Computed values

r2SCAN predicts that AgBiO3 (R-3) (+1.2% uniaxial strain along [0001]) has an atomic volume of 14.8 Å³/atom. Experimentally, unstrained AgBiO3 (R-3) has a volume of 14.81 Å³/atom (diffraction).
PET-MAD-S 1.6+D3(BJ) (machine-learned potential) gives Cd2SeTe (R3m, no. 160) ((0001) plane strained biaxially by +1%) an atomic volume of 31.7 Å³/atom.
PBE predicts that Fe7Co4Ni3 (Pm, no. 6) has a total magnetic moment per atom of 1.87 μ_B/atom.
HSE06@PBE predicts that cesium sodium lanthanum chloride (Cs2NaLaCl6) (P4/mmm, no. 123) (P4/mmm configuration, 33% heteroatomic pairs) has a computed energy band gap of 4.53 eV.
GFN1-xTB (tight binding) predicts that Ga4Al2P5As (Cm, no. 8) ((001) plane strained biaxially by -1%) has an atomic volume of 21.9 Å³/atom.
PBE gives InAlO3 (P63/mmc) (+2% biaxial strain in the (10-10) plane, other dimensions held) an average nearest-neighbor distance ⟨dNN⟩ of 1.980 Å, a shortest bond length from Al to its first coordination sphere of 1.906 Å and a longest Al–X distance (X = first-shell neighbor) of 1.938 Å.
PBE predicts that Li2ZnSnS4 (I-42m, no. 121) (+1.5% uniaxial deformation along [100]) has a total energy per atom referenced to zero strain of 0.479 meV per atom and a tension-positive uniaxial stress of 0.476 GPa.
PBEsol gives In3GaP4 (Pmm2) a density of 4.659 g/cm3, an average nearest-neighbor distance ⟨dNN⟩ of 2.452 Å, a lattice parameter along the a axis of 4.073 Å, a lattice parameter b of 8.164 Å, a unit-cell parameter c of 5.767 Å and an average distance from the P site to its 4 nearest neighbors of 2.499 Å.